Computed values

Compound & Symmetry & Case & Theory & Remark & Theoretical band gap E$_{g}$ [eV] & experimental value \\
\hline
rock-salt ScN & Fm-3m & (001) surface, 13.6 Å film & HSE06 hybrid DFT & - & 0.98 & bulk ScN (Fm-3m): band gap 0.9 eV \\
hexagonal lithium antimonide & P6$_{3}$/mmc & - & B3LYP & - & 1.68 & band gap 1.0 eV (hexagonal, n-type) \\
ordered Na$_{0.5}$Li$_{0.5}$S & P3m1 & - & DFT (PBE) & - & 1.13 & - \\
layered hexagonal aluminum nitride(10$\bar{1}$0) & - & 17.2 Å thick & PBE0@PBE & - & 3.74 & bulk AlN (2H, P63mc): band gap 6.2 eV (direct) \\
BaCaMo2O8 & I-4 & - & r2SCAN meta-GGA & - & 4.04 & - \\
niobium pentoxide (Nb$_{2}$O$_{5}$) & Pmmn & (010) facet, 19.3 Å thick & DFT (PBE) & - & 1.15 & bulk Nb2O5 (phase not stated): band gap 3.4 eV (approximate) \\
PtZrSi(110) & F$\bar{4}$3m & 10.7 Å thick & DFT-LDA & doubtful: the gap is so narrow that the bands may be crossed or inverted & 0.09 & - \\
Ga$_{2}$NbTi(110) & Pmmm & 9.1 Å thick & rev-vdW-DF2 & - & 0.00 & - \\
clausthalite (lead selenide) & - & (110) facet, 11.0 Å thick & HSE06 hybrid DFT & - & 0.54 & bulk PbSe (halite, Fm-3m): band gap 0.27 eV \\
Si$_{2}$As$_{2}$O & Cmc2$_{1}$ & - & HSE06 hybrid DFT & - & 1.72 & - \\
platinum disulfide (PtS$_{2}$) & P$\bar{3}$m1 & 2D sheet, 2L & rVV10 & - & 0.78 & PtS2 (1T layered, P-3m1): band gap 1.03 eV (few layers, film, 3.8 nm, 77 K, STS) \\
ordered Sc$_{0.5}$In$_{0.5}$N & - & (010) surface slab, around 9 Å in thickness & HSE06 hybrid DFT & - & 2.41 & - \\
ordered LiTa$_{0.5}$Nb$_{0.5}$O$_{3}$(11$\bar{2}$0) & R$\bar{3}$ & 7.7 Å thick & PBE0@PBE & - & 5.40 & - \\
indium nitride (InN) & F$\bar{4}$3m & - & PBEsol+D3 & - & 0.00 & band gap 0.61 eV (zincblende, direct) \\
GaInS$_{3}$(11$\bar{2}$0) & R3c & 12.7 Å thick & HSE06@PBE & doubtful: the cells may differ in a second way, such as a distortion that only some of them made, so their differences needn't come from the stated change & 2.41 & bulk GaInS3 (P61): band gap 2.73 eV (imaging spectroscopic ellipsometry) \\
GeSiN$_{2}$O(100) & P2$_{1}$ & 19.2 Å thick & HSE03 & - & 4.19 & - \\
Zr$_{2}$Si$_{2}$SO$_{7}$ & Cm & - & PW91 & - & 2.83 & - \\
Ti4CN3 & R-3m & (11-20) surface, 7.5 Å film & DFT (PBE) & - & 0.00 & - \\
CrSi2-type tantalum digermanide(0001) & - & 9.0 Å thick & AM05 & - & 0.00 & bulk TaGe2 (C40, P6222): band gap 0 eV (a metal, no gap) \\
L10 ZnNi & - & - & PBE+D2 & - & 0.00 & - \\
wurtzite-stannite MnCu$_{2}$SiS$_{4}$ & - & - & HSEsol & - & 2.37 & - \\
Al$_{3}$BN$_{4}$ & - & 2D sheet & HSE06@PBE & - & 4.13 & - \\
Sn$_{2}$Ni$_{3}$Cu & - & (001) surface slab, thickness ≈ 13 Å, indexed as {001} in the underlying tetragonal cell & PBEsol+SOC & - & 0.00 & - \\
GaIn$_{2}$As$_{3}$(100) & I$\bar{4}$m2 & 6.3 Å thick & DFT-LDA & - & 0.19 & - \\
Ca2Zn2S3Se & P3m1 & (11-20) surface, 4.2 Å film & HSE06@PBE & - & 3.74 & - \\
ordered ZnS$_{0.5}$Se$_{0.375}$Te$_{0.125}$ & Pm & - & r2SCAN+D4 & - & 1.31 & - \\
Hf2GeSi3N8 & Pm & - & vdW-DF & - & 2.34 & - \\
hexagonal gallium phosphide & - & - & HSE06@PBE & - & 2.03 & GaP (P63mc): band gap 2.19 eV (nanostructure, film, 10 K, photoluminescence excitation) \\
thortveitite (scandium disilicate) & - & - & HSE06 hybrid DFT & - & 6.46 & - \\
calcium iodide (CaI$_{2}$) & Pnnm & (001) facet, 4.5 Å thick & r2SCAN meta-GGA & - & 4.70 & bulk CaI2 (P-3m1): band gap 6.0 eV \\
Nb$_{2}$TiCN$_{2}$(010) & Imm2 & 4.3 Å thick & DFT (PBEsol) & - & 0.00 & - \\
ordered PbSe$_{0.5}$S$_{0.5}$ & P4/mmm & - & GW (G₀W₀@PBE) & - & 0.46 & PbSe0.5S0.5 (alloy, Fm-3m): band gap 0.33 eV (300 K) \\